crystal & symmetry & case & experiment & functional & remark & result \\
\hline
Gd2Au2GaAs & P-6m2 & - & - & SevenNet-0 (machine-learned potential) & - & formation energy -0.9 eV per atom \\
GaAlO$_3$ & Cm & (100) biaxial strain, ε = +1.5% & - & DFT-PBE & - & electron effective mass 0.31 electron masses \\
Hf3SiO8 & C2/m & - & - & PET-OMAD-S (machine-learned potential) & - & volume 11 Å³ per atom \\
C36 TaCo2 & P63/mmc & - & TaCo2 (Fd-3m): volume = 12.59 Å³/atom (diffraction) & DFT-PBEsol & - & volume 12 Å³ per atom \\
VPd$_5$Br$_2$ & - & nanosheet & - & DFT-r2SCAN & - & theoretical band gap 0.0 eV \\
Au$_3$CdSn & P3m1 & - & - & rSCAN & - & density of states within about 0.2 eV of the Fermi level 0.270 states/eV per atom \\
Al$_5$Co$_2$MnPtIr & Pm & - & - & PET-OMat-S (machine-learned potential) & - & lowest optical phonon at the zone centre (negative if imaginary) 101.6 cm⁻¹ \\
TiGeC$_2$ & P6$_3$mc & (0001) biaxial strain, ε = +0.8% & - & PBE0 & - & theoretical band gap 2.8 eV \\
BiScO$_3$ & P3m1 & - & BiScO3 (C2): volume = 13.73 Å³/atom (diffraction) & SevenNet-l3i5 (machine-learned potential) & - & volume 14 Å³ per atom \\
C & Fd-3m & -1.5% biaxial strain in the (001) plane & unstrained C (Fd-3m): volume = 5.67 Å³/atom (diffraction) & GFN1-xTB (tight binding) & - & volume 5 Å³ per atom \\
α-Bi$_2$SeO$_5$ & Aem2 & - & - & HSE06@PBE & - & theoretical smallest direct gap 3.973 eV \\
CoCl$_2$ & - & nanosheet, uniaxial Δa/a$_0$ = +4% at fixed transverse dimensions, with a the shortest lattice vector & - & DFT-PBE & - & magnetic moment 1.0 μB per atom \\
Pb$_2$SnTiO$_6$ & Amm2 & - & - & DFT-PBE & - & volume 14 Å³ per atom \\
ordered Hf$_{0.5}$Zr$_{0.5}$ & Pm-3m & - & - & PET-OMat-S (machine-learned potential) & - & energy relative to the P-6m2 structure 144.3 meV/atom \\
HfSiCSn & Pmm2 & - & - & DFT-PBEsol & - & formation energy 0.4 eV per atom \\
double perovskite Ba2CoReO6 & - & - & - & DFT-PBE & - & largest spin moment on one atom 2.336 μB \\
Ba3ZrTi2O9 & P4mm & -3.6% biaxial strain in the (001) plane & - & DFT-PBEsol & - & strain normal to the (001) plane 6.725 % \\
TlGaSSe & P-6m2 & - & - & rVV10 & without LO-TO splitting & highest zone-center phonon 274 cm⁻¹ \\
CdZnS2 & P3m1 & -3% biaxial strain in the (0001) plane & - & DFT-PBE & doubtful & mean electronic relative permittivity 6.166; long-wavelength refractive index (mean over directions) 2.483 \\
Ge3Si3N8 & Pm & -1.5% biaxial strain in the (001) plane & - & DFT-PBEsol & - & volume 11 Å³ per atom \\
Ga$_2$InHf$_2$N$_5$ & R-3m & - & - & SevenNet-l3i5 (machine-learned potential) & - & volume 13 Å³ per atom \\
CaF2 & Fm-3m & +2% biaxial strain in the (001) plane, other dimensions held & - & DFT-PBEsol & - & mean distance to the nearest neighbour 2.381 Å; shortest distance from Ca to its first shell of neighbours 2.381 Å; longest distance from Ca to its first shell of neighbours 2.381 Å \\
wurtzite InN & P63mc & - & Vickers hardness = 11.2 GPa, Debye temperature = 660 K (298 K); InN (P63mc): C44 = 55 GPa (film, grazing-incidence inelastic x-ray scattering) & DFT-PBEsol & doubtful & elastic constant C44 45.79 GPa; Poisson's ratio (Hill average) 0.332; Vickers hardness (empirical estimate) 7.741 GPa; longitudinal speed of sound in a polycrystal 5.438 km/s; transverse speed of sound in a polycrystal 2.728 km/s; elastic Debye temperature 365.1 K \\
In & Im-3m & - & In (I4/mmm): volume = 25.49 Å³/atom (diffraction) & MACE-MPA-0 (machine-learned potential) & - & volume 28 Å³ per atom \\